First-principles data

With MACE-MPA-0 (machine-learned potential), we obtain for RhCuAl in P3m1 a lowest zone-center optical phonon frequency (negative if imaginary) of 90.55 1/cm.
With r²SCAN, we obtain for HfTi₂VO₈ in Pm (under uniaxial strain of +1.6% in the [100] direction) a computed electronic band gap of 0.79 eV.
With PET-MAD-S 1.6 (machine-learned potential), we obtain for Ga₂CO in P3m1 (pressurized to 5 GPa) a cell volume per atom of 11.9 A^3/atom.
Calculations on δ-HfN with rev-vdW-DF2 yield a bulk modulus of 283 GPa. When it is measured, the bulk modulus is 260 GPa.
Calculations on Cu₄In₃AlO₈ in C2/m (-0.75% (001) biaxial strain) with GGA-PBEsol yield a computed electronic band gap of 0.55 eV.
With MACE-MPA-0 (machine-learned potential), we obtain for WP in P6̄m2 a lowest zone-center optical phonon frequency (negative if imaginary) of 290.2 1/cm.
With GGA-PBE, we obtain for Fe₂IrNi₅ in I4/mmm (pressurized to 8 GPa) a magnetic moment per atom of 1.15 Bohr magnetons per atom.
With PBE+D4, we obtain for CdZn₇Te₈ in R3m ((0001)-plane biaxial strain: +2%, cell clamped out of plane) a hole effective mass mh* harmonically averaged over directions of 0.253 m₀.
Calculations on orthorhombic LaTaO₄ (+3.6% (001) biaxial strain) with GGA-PBEsol yield an E_strained − E_unstrained of 23.89 meV/atom and a mean biaxial stress (tension positive) of 7.982 GPa.
With GGA-PBE, we obtain for CrFe₂Ni in P4mm (remark: doubtful) an average nearest-neighbour interatomic distance of 2.438 Å.
With PBEsol+D3(BJ), we obtain for SrMg₂P₂ in P3̄m1 an effective mass of electrons of 0.38 m₀.
With GGA-PBEsol, we obtain for HfMoN₂ in P6̄m2 (pressurized to 6 GPa) (remark: without LO-TO splitting) a top zone-centre optical mode of 575 1/cm.
With GGA-PBEsol, we obtain for ZrHfSiGe in Pm a near-Fermi-level density of states (DOS, window half-width ≈ 0.2 eV) of 0.218 states/eV per atom.
With GGA-PBE, we obtain for In₃Ga₂Sb₅ in R3m (+1.5% (0001) biaxial strain) (remark: doubtful) a near-Fermi-level density of states (DOS, window half-width ≈ 0.2 eV) of 0.039 states/eV per atom.
With PBEsol0, we obtain for SnGe2Se3 in C2/m (at 6 GPa) (remark: doubtful: the gap is so narrow that the bands may be crossed or inverted) a computed electronic band gap of 0.10 eV.
Calculations on a sheet of NbSe₂ (+2% uniaxial strain along the shortest lattice vector, other dimensions fixed) with GGA-PBEsol yield a workfunction of 5.61 eV.
Calculations on WMo3Se2Te6 in P3m1 (+4.5% biaxial strain in the (0001) plane) with rev-vdW-DF2 yield an a-axis lattice constant of 3.633 Å, a lattice constant c of 26.94 Å, a mass density of 7.524 g/cc, an average nearest-neighbour interatomic distance of 2.706 Å, a smallest first-neighbour distance of molybdenum of 2.607 Å and a longest Mo–neighbour distance in the first coordination sphere of 2.762 Å.
Calculations on Ge₃Si₅ in Pmm2 (+3% (001) biaxial strain) with AM05 (remark: without LO-TO splitting) yield a top zone-centre optical mode of 458 1/cm.
With PBE+rVV10L, we obtain for Hf₃GeO₈ in C2/m an effective mass of electrons of 0.52 m₀.
With DFT-LDA, we obtain for AlN in Fm-3m (remark: without LO-TO splitting) a top zone-centre optical mode of 482 1/cm. In experiments on AlN (F-43m), the highest zone-centre phonon is 646 cm⁻¹ (film, infrared spectroscopic ellipsometry).
With HSE06@PBE, we obtain for RbLaS₂ in R3̄m (under uniaxial strain of -1.6% in the [0001] direction) a computed electronic band gap of 3.56 eV. In experiments on RbLaS2 (R-3m), the band gap is 3.84 eV (doped, band edge in photoluminescence excitation).
Calculations on Mg2Zn2S3Se in Amm2 (+2% biaxial strain in the (100) plane) with HSE06@PBE yield a computed electronic band gap of 2.84 eV.
Calculations on tetragonal PbTiO₃ ([110] axis strained by +3%, remaining dimensions unchanged) with GW (G₀W₀@PBE) yield a computed electronic band gap of 3.75 eV.
Calculations on GaSc₂BN₄ in Pm (lattice fixed to that of GaAl₂BN₄) with r²SCAN yield an effective mass of electrons of 0.60 m₀.
Calculations on NiCo₂Se₄ in Fd3̄m (-2% (001) biaxial strain) with r²SCAN yield a near-Fermi-level density of states (DOS, window half-width ≈ 0.4 eV) of 0.457 states/eV per atom.
With GGA-PBE, we obtain for PbHfO3 in Pbam (+0.5% uniaxial strain along [010]) (remark: doubtful) a hole effective mass mh* harmonically averaged over directions of 0.708 m₀.
With PBE+D3(BJ), we obtain for NbPt₃S₆Se₂ in P2/m (remark: doubtful) a near-Fermi-level density of states (DOS, window half-width ≈ 0.4 eV) of 0.355 states/eV per atom.
With PET-MAD-S 1.6 (machine-learned potential), we obtain for NaCuTiN₂ in P4̄m2 (remark: without LO-TO splitting) a top zone-centre optical mode of 528 1/cm.
With GGA-PBE, we obtain for ScOs₂ in P6₃/mmc (under uniaxial strain of +1% in the [11̄00] direction) a computed electronic band gap of 0.00 eV. In experiments on unstrained ScOs2 (P63/mmc), the band gap is 0 eV (a metal, no gap).
With PET-OMat-S (machine-learned potential), we obtain for PtVGeSi in Pm (+3% (001) biaxial strain) an E_strained − E_unstrained of 14.68 meV/atom and a mean biaxial stress (tension positive) of 4.826 GPa.
Calculations on Si₄C₃Ge in P4̄m2 with GGA-PBEsol yield an a-axis lattice constant of 3.208 Å, a lattice constant c of 9.591 Å, a mass density of 3.719 g/cc and an average nearest-neighbour interatomic distance of 1.958 Å.
Calculations on SnGe2Si5 in R3m with SevenNet-0 (machine-learned potential) yield a ΔHf of 0.06 eV per atom.